## NaCuZrS$_{3}$ in Cmcm, (1 3 0)-oriented surface
r²SCAN results
γ$_{surf}$: 0.49 J/m^2

## Ba$_{4}$O$_{3}$ in R$\bar{3}$m, (01$\bar{1}$8)-oriented surface
r2SCAN+rVV10 results
work function: 2.59 eV

## TlCuHfSe3 in Cmcm
HSE results
calculated minimum direct energy gap: 1.27 eV
calculated band gap including spin-orbit coupling: 1.18 eV

## Lu$_{3}$NiGa$_{5}$ in P$\bar{6}$2m, (10$\bar{1}$0)-oriented surface, no spin
r²SCAN results
γ$_{surf}$: 1.43 J/m^2

## ZnSc$_{6}$S$_{4}$ in Cmcm
r²SCAN results
lowest principal value of ρ$_{e}$-ph at 300 K from r2SCAN with any correction for spin-orbit interaction: 64.64 uOhm cm

## InSn$_{2}$Br$_{5}$ in I4/mcm
HSE06 with spin-orbit coupling where it matters, over all directions results
electron effective mass: 0.45 m_e

## CuZn$_{2}$GaTe$_{4}$ in I$\bar{4}$2m
AMSET without the carriers' screening of phonons (r2SCAN's bands fitted to HSE06's, with spin-orbit coupling) results
AMSET-calculated hole mobility μ$_{h}$ at 600 K: 58 cm² V⁻¹ s⁻¹
AMSET power factor S²σ at optimal hole doping at 600 K: 19.5 μW/(cm K²)
Seebeck coefficient calculated with AMSET at 600 K and a hole concentration of 10¹⁹ cm⁻³: 355 μV/K
maximum p-type thermoelectric figure of merit at 600 K (assumed κ$_{L}$): 0.71
AMSET hole mobility along the second-best axis at 600 K: 57 cm² V⁻¹ s⁻¹
Fröhlich scattering rate for holes in the pristine material at 600 K: 57.5 per ps

## In$_{2}$Te$_{3}$ (indium sesquitelluride) in P$\bar{3}$m1
HSE06+D3 results
magnetic moment per atom: 0.00 μB per atom

## MnCo$_{5}$Ga$_{4}$ in R$\bar{3}$m, double counting: fixed, bands: r2scan, kelvin: 600
r2SCAN+DMFT at 600 K with a fixed double counting, paramagnetic, with an assumed rate for phonons results
dc resistivity ρ at T = 600 K (DMFT): 165 uOhm cm

## Ag$_{2}$HgGeSe$_{4}$ in I$\bar{4}$, (1 1 0)-oriented surface
r²SCAN results
remark: perhaps lowered by a distortion
γ$_{surf}$: 0.28 J/m^2

## Dy3GaTe2 in Immm
Boltzmann equation in r2SCAN results
remark: without scattering by electrons; metallic, and in good metals electrons carry most of the heat; the lattice part leaves out scattering by electrons, so may be too high
r2SCAN Boltzmann-transport lattice thermal conductivity anisotropy (highest/lowest direction) at 300 K: 1.26
minimum principal component of κ$_{ph}$(300 K) from the BTE at the r²SCAN level: 9.01 W/mK
directionally averaged lattice thermal conductivity κ$_{L}$ at 300 K from the r2SCAN phonon BTE: 10.25 W/mK

## AlAsO$_{3}$ (aluminium arsenite) in R$\bar{3}$
r2SCAN0, of the electrons alone, at long wavelengths results
birefringence magnitude: 0.113
index of refraction: 1.717

## FePSe in P2$_{1}$/c
r²SCAN results
V/N: 14.4 Å³/atom

## NbPd$_{7}$ in I4/mmm
r²SCAN results
λ⟨ω²⟩ (r2SCAN, with any SOC correction): 40 meV²
logarithmic moment ω$_{log}$ of the Eliashberg spectral function at the r2SCAN level, after any spin-orbit correction: 15.1 meV

## Ba$_{2}$PtGe$_{3}$ in P6/mmm
r²SCAN results
V/N: 27.2 Å³/atom

## velikite (Cu$_{2}$HgSnS$_{4}$)
r2SCAN+rVV10 results
G: 23 GPa
modulus of elasticity: 64 GPa

## PtTeCl$_{2}$ in P$\bar{1}$, (1 1 1)-oriented surface
r2SCAN+rVV10 results
γ$_{surf}$: 0.28 J/m^2

## Hf5Al2C3 in R-3m, wavelength: 633, thickness: 10
GGA-PBEsol results
smallest eigenvalue of the plasma frequency tensor: 1.73 eV
ratio of the second-largest to the largest principal plasma energy: 1
R(633 nm): 45 %
localised surface plasmon Q factor (−ε$_{1}$/ε$_{2}$) for 633 nm light: 0.00
L* value: 71
a*: 2

## Fe5Al6 in I4/mmm
r2SCAN, from the optical spectrum results
plasma frequency ω$_{p}$ of the free electrons: 3.06 eV

## TiV$_{6}$Mo$_{5}$ in Cmmm
r²SCAN results
ρ: 8.00 g/cc
ΔE vs. competing phases: 24 meV atom⁻¹
cohesive energy: 5.17 eV/atom
N(E$_{F}$): 0.89 per eV per atom

## perovskite calcium titanium trioxide in Pnma
r2SCAN+rVV10 results
lowest optic-mode frequency ω$_{opt}$,min: 66 cm⁻¹
maximum zone-center phonon frequency with LO-TO splitting: 820 cm⁻¹

## Ag$_{2}$CdSiTeS$_{3}$ in Cm
B3LYP, of the electrons alone, at long wavelengths results
birefringence magnitude: 0.106
index of refraction: 2.457

## Y$_{4}$N$_{3}$ in R$\bar{3}$m
r2SCAN+rVV10, with independent particles results
imaginary part of the film's refractive index at 365 nm: 0.71
optical constant n of the film at a wavelength of 365 nm: 2.39

## Mo3Al2Si4 in C2
r2SCAN, from the Fermi surface results
mean plasma frequency: 2.64 eV

## Cu$_{3}$In$_{2}$GaS$_{6}$ in C2
HSE results
magnetic moment per atom: 0.00 μB per atom

## HfGeTe$_{4}$ in Cmc2$_{1}$
HSE results
calculated band gap: 0.68 eV
experiment: optical gap = 0.6 eV (assuming an indirect gap, at room temperature, from a Tauc plot of absorption)

## ScInTe$_{3}$ in Cmc2$_{1}$
r²SCAN results
λ (r2SCAN, 0.1 holes/atom): 0.30
ω$_{log}$ (r2SCAN, 0.1 holes/atom): 6.9 meV
superconducting T$_{c}$ from an anisotropic r2SCAN calculation at a hole concentration of 0.1 per atom: 0.0 K
superconducting critical temperature T$_{c}$ at a hole concentration of 0.1 per atom in r2SCAN: 0.0 K

## Ba$_{2}$Lu$_{2}$O$_{5}$ in Ima2
r²SCAN results
magnetic moment per atom: 0.00 μB per atom

## ordered Mg$_{0.2}$Cd$_{0.8}$O in P3m1
HSE results
κ$_{L}$ along a at 300 K (HSE06, BTE): 13.37 W/mK
κ$_{lat}$ along the b axis at 300 K from the phonon Boltzmann equation in HSE06: 13.37 W/mK
c-axis lattice thermal conductivity at 300 K from the Boltzmann transport equation with HSE06: 6.50 W/mK
mean free path above which phonons carry half of the heat at 300 K (Boltzmann transport, HSE06): 32.7 nm
mean lattice contribution to the thermal conductivity at 300 K with all elements monoisotopic (Boltzmann equation, HSE06): 11.60 W/mK
four-phonon scattering rate normalized to the total rate for heat-carrying phonons at 300 K (BTE at the HSE06 level): 14.1 %

## Nb2WSi2 in P4/mbm, (211) surface
r²SCAN results
γ$_{surf}$: 2.12 J/m^2

## LiV$_{4}$O$_{10}$ in Pmn2$_{1}$
r2SCAN+U results
calculated band gap: 0.50 eV

## Li$_{3}$Ni$_{5}$O$_{10}$ in P1
r2SCANh results
calculated minimum direct energy gap: 1.48 eV
ρ: 4.82 g/cc
ΔE vs. competing phases: 42 meV atom⁻¹